Calculated properties

At the r2SCAN+rVV10 level, AlB3N4 (space group P-6m2) shows a calculated minimum vertical band gap of 2.991 eV.
Experiment gives unstrained SiO2 (P42/mnm) an optical gap of 8.75 eV (single crystal, 290 K, optical absorption threshold). According to HSE06@PBE, SiO2 (space group Pna2_1, #33) (uniaxial [001] strain of +3%, laterally clamped) has a calculated minimum vertical band gap of 7.297 eV.
When unstrained YPtSb (F-43m) is measured, the band gap is 0.16 eV (high-temperature resistivity). According to r2SCAN+SOC, half-Heusler YPtSb ((001) in-plane biaxial strain of -2%) has a calculated minimum vertical band gap of 0.362 eV.
At the PBEsol+D3(BJ) level, In4TeSe2S (space group P3m1) shows a calculated minimum vertical band gap of 0.318 eV.
According to GFN1-xTB (tight binding), WMo3S3Se5 (space group P3m1, #156) (remark: doubtful: it relaxed to a cell whose proportions differ from the given one's by over 8%) has a calculated minimum vertical band gap of 0.188 eV.
When AgBiI4 (alloy, Fd-3m) is measured, the smallest direct gap is 1.8 eV (film, UV-vis absorption). According to PBE0@PBE, AgBiI4 (space group Imma, #74) (+3% shear deformation between [100] and [001]) has a calculated minimum vertical band gap of 2.949 eV.
According to GW (G0W0 from PBE), MgZnSSe (space group P3m1, #156) has a calculated minimum vertical band gap of 3.294 eV.
According to GW (G0W0 from PBE), PbTiO3 (space group Amm2, #38) (in the PbZrO3 lattice) has a calculated minimum vertical band gap of 4.418 eV.
At the DFT-HSE06 level, a sheet of MoS2 (on the lattice of MoSe2) shows a calculated minimum vertical band gap of 1.921 eV.
Experimentally, BaZrO3 (cubic perovskite, Pm-3m) has a smallest direct gap of 4.89 eV (UV-visible transmittance). According to HSE06@PBE, BaZrO3 (space group P6_3/mmc, #194) has a calculated minimum vertical band gap of 5.004 eV.
In the lab, Zr0.5Ti0.5O2 (alloy, Pbcn) shows a band gap of 3.65 eV (diffuse reflectance at room temperature). At the MS2 level, ordered Zr0.5Ti0.5O2 (space group I-4m2, #119) shows a calculated minimum vertical band gap of 3.018 eV.
According to HSEsol, InScO3 (space group R32) has a calculated minimum vertical band gap of 4.441 eV.
At the optB86b-vdW level, HgZnSiSe2S2 (space group P-4, #81) ((110) in-plane biaxial strain of -3%) shows a calculated minimum vertical band gap of 1.299 eV.
At the PW91 level, BaHfS3 (space group P3m1) shows a calculated minimum vertical band gap of 1.685 eV.
At the PBE+D3(BJ) level, InB3N2P2 (space group Imm2, #44) shows a calculated minimum vertical band gap of 0.687 eV.
At the PBE+D3(BJ) level, Al4Te2SeS (space group P3m1, #156) shows a calculated minimum vertical band gap of 1.317 eV.